With DFT (r2SCAN), we obtain for UV2N2 (space group R-3m) a formation energy of -1.09 eV per atom. Calculations on CoTcO3 (space group R3c) with r2SCAN+U yield a formation energy of -1.55 eV per atom. Calculations on LaNi3Mn4O12 (space group P1) with DFT (r2SCAN) yield a formation energy of -1.98 eV per atom. With r2SCAN+U, we obtain for Rb3Co2O5 (space group Cmc2_1) a formation energy of -1.38 eV per atom. Calculations on Hf3Os2Ir (space group P-3m1) with DFT (r2SCAN) yield a formation energy of -0.80 eV per atom. With r2SCAN+U, we obtain for MnAlO3 (space group P-1) a formation energy of -2.66 eV per atom. With DFT (r2SCAN), we obtain for LiGaSi2O6 (space group Cc) a formation energy of -2.66 eV per atom. Calculations on CrNb2Se4 (space group C2/m) with DFT (PBE) yield a formation energy of -0.75 eV per atom. With DFT (r2SCAN), we obtain for CaLa3Ni4O12 (space group P-42m) a formation energy of -2.33 eV per atom. Calculations on CsMnBr3 (space group P6_3/mmc) with DFT (r2SCAN) yield a formation energy of -1.62 eV per atom. Calculations on LiBO2 (space group Pmc21) with r2SCAN+rVV10 yield a formation energy of -2.53 eV per atom. When LiBO2 (P21/c) is measured, the formation enthalpy is -2.674 eV/atom (298 K). With DFT (r2SCAN), we obtain for Li2LaGaS4 (space group I-42m) a formation energy of -1.65 eV per atom. With hybrid DFT (HSE06), we obtain for Cs2AgAuC4 (space group I4/mmm) a formation energy of 0.27 eV per atom. With r2SCAN+rVV10, we obtain for rock-salt CoO (space group Fm-3m) a formation energy of -1.11 eV per atom. In the lab, it shows a formation enthalpy of -237.9 kJ/mol. With r2SCAN+rVV10, we obtain for Tl2Hg3S4 (space group C2) a formation energy of -0.23 eV per atom. Calculations on Li4CoNiN2 (space group P6/mmm) with DFT (r2SCAN) yield a formation energy of -0.35 eV per atom.